* tetragonal KMnF3 (space group I4/mcm), ε_[001] = -3%, uniaxial: PBEsol+U (remark: not the ground state) largest single-site spin moment (m_max) 4.660 Bohr magnetons [expt.: unstrained KMnF3 (Pnma): ordered moment = 4.8 μB (for Mn, 10 K, neutron powder diffraction)]
* Sr4TiCoO8 (space group Cmmm): DFT (r2SCAN) largest single-site spin moment (m_max) 0.860 Bohr magnetons
* RbCrSnSe4 (space group P1): hybrid DFT (HSE06) largest single-site spin moment (m_max) 3.162 Bohr magnetons
* RbFeI3 (space group P6_3/mmc), ↑↑↓↓ spin order: hybrid DFT (HSE06) largest single-site spin moment (m_max) 3.556 Bohr magnetons
* BaCaMnO4 (space group I4mm), ε_[001] = +0.5%, uniaxial: r2SCANh largest single-site spin moment (m_max) 2.644 Bohr magnetons
* Y2MnZrS6 (space group R3), ↑↑↓: DFT-PBEsol largest single-site spin moment (m_max) 4.146 Bohr magnetons, ΔE vs. the calculation with initially parallel spins -13.46 meV per Mn atom
* EuCuSF (space group P4/nmm): r2SCAN+SOC largest single-site spin moment (m_max) 6.536 Bohr magnetons, maximum absolute m_orb over all atomic sites 0.086 Bohr magnetons
* MgNiC2O6 (space group R-3): BLYP largest single-site spin moment (m_max) 1.598 Bohr magnetons
* Li2MnCl4 (space group I-4): DFT-PBEsol largest single-site spin moment (m_max) 4.239 Bohr magnetons, G_VRH 5.23 GPa, Hill-averaged Young's modulus 14.39 GPa, second-order elastic constant C11 23.33 GPa, second-order elastic constant C12 19.88 GPa, second-order elastic constant C13 16.70 GPa
* C8H12Cl4N4O2V2 (space group P-1), P = 0.5 GPa: LDA+U largest single-site spin moment (m_max) 1.010 Bohr magnetons
* NaAgMnH6 (space group F-43m): DFT-PBEsol largest single-site spin moment (m_max) 2.875 Bohr magnetons, E_MAE (easy axis > 0) 0.000 meV per atom, MAE density (easy axis if positive) 0.000 MJ/m³, orbital moment m_orb of the most strongly magnetic element 0.000 Bohr magnetons
* B19 TiAu (space group Pmma), at 10 GPa: LDA (VWN) (remark: doubtful: the smearing may have much effect on the result) largest single-site spin moment (m_max) 0.000 Bohr magnetons [expt.: TiAu (Pmma): ordered moment = 0.15 μB (for Ti, at 2 K, by neutron diffraction, on a polycrystal)]
* VTe (space group Cmcm), ε_[100] = -1.2%, uniaxial: hybrid DFT (HSE06) largest single-site spin moment (m_max) 2.436 Bohr magnetons
* MnS2 (space group R-3m): DFT (r2SCAN) largest single-site spin moment (m_max) 3.109 Bohr magnetons [expt.: MnS2 (pyrite, Pa-3): ordered moment = 5 μB (for Mn)]
* InMnGaCl6 (space group P312), spins alternating (10-11) planes: DFT-PBEsol largest single-site spin moment (m_max) 4.275 Bohr magnetons, energy difference ΔE with respect to the ferromagnetically initialised state -2.63 meV per Mn atom
* GdI3O9 (space group P2_1/c): TASK largest single-site spin moment (m_max) 6.758 Bohr magnetons